First-principles data

When Ag$_{2}$ZrSe$_{3}$ (silver zirconium selenide) in P1, no. 1 is calculated with HSE06, the calculated band gap is 1.44 eV.

We ran HSE06 on Sr$_{2}$ZnZrSe$_{5}$ (strontium zinc zirconium selenide) in Cmc2$_{1}$, no. 36 and found that its calculated band gap is 1.19 eV.

When Cu$_{2}$Mg(PO$_{4}$)$_{2}$ in C2, no. 5 is calculated with HSE06, the calculated band gap is 3.78 eV.

We ran HSE06 on BaMnP$_{2}$Se$_{8}$ in P$\bar{3}$, no. 147 and found that its calculated band gap is 0.00 eV.

We ran r2SCAN+rVV10 on Cs$_{4}$Dy$_{3}$HoSe$_{8}$ (cesium dysprosium holmium selenide) in R$\bar{3}$m, no. 166 (remark: 4f levels left out) and found that its calculated band gap is 2.08 eV.

When SrCoOSe in P6$_{3}$mc, no. 186 is calculated with HSE06, the calculated band gap is 3.20 eV.

We ran HSE06 on InTa$_{3}$Se$_{6}$ (indium tantalum selenide) in P6$_{3}$/mcm, no. 193 and found that its calculated band gap is 0.00 eV.

We ran HSE06 on LaNiRhAsP in P4/nmm, no. 129 and found that its calculated band gap is 0.00 eV.

When WMoS4 in Cmm2 is calculated with HSE06, the calculated band gap is 1.53 eV. When WMoS4 (alloy, P63/mmc) is measured, the band gap is 1.4 eV (photoluminescence at ambient conditions).

We ran r²SCAN on MnNi$_{2}$Pt$_{9}$ intermetallic in P4/mmm, no. 123 and found that its calculated band gap is 0.00 eV.

When Fe$_{3}$OF$_{5}$ in Cmmm, no. 65 is calculated with r2SCAN+U, the calculated band gap is 1.01 eV.

We ran r²SCAN on SrCaZnF$_{6}$ (strontium calcium zinc fluoride) in P$\bar{3}$1c, no. 163 and found that its calculated band gap is 6.09 eV.

When silver(I) phosphate (Ag$_{3}$PO$_{4}$) in Pmn2$_{1}$, no. 31 is calculated with HSE06, the calculated band gap is 1.88 eV.

We ran r²SCAN on TaNb$_{14}$Al intermetallic in P4/mmm, no. 123 and found that its calculated band gap is 0.00 eV.

We ran HSE06 on cesium hexachlorotungstate(V) (CsWCl$_{6}$) in C2/c, no. 15 and found that its calculated band gap is 1.31 eV.

We ran HSE06 on NaAtBr2 in R-3m and found that its calculated band gap is 1.69 eV.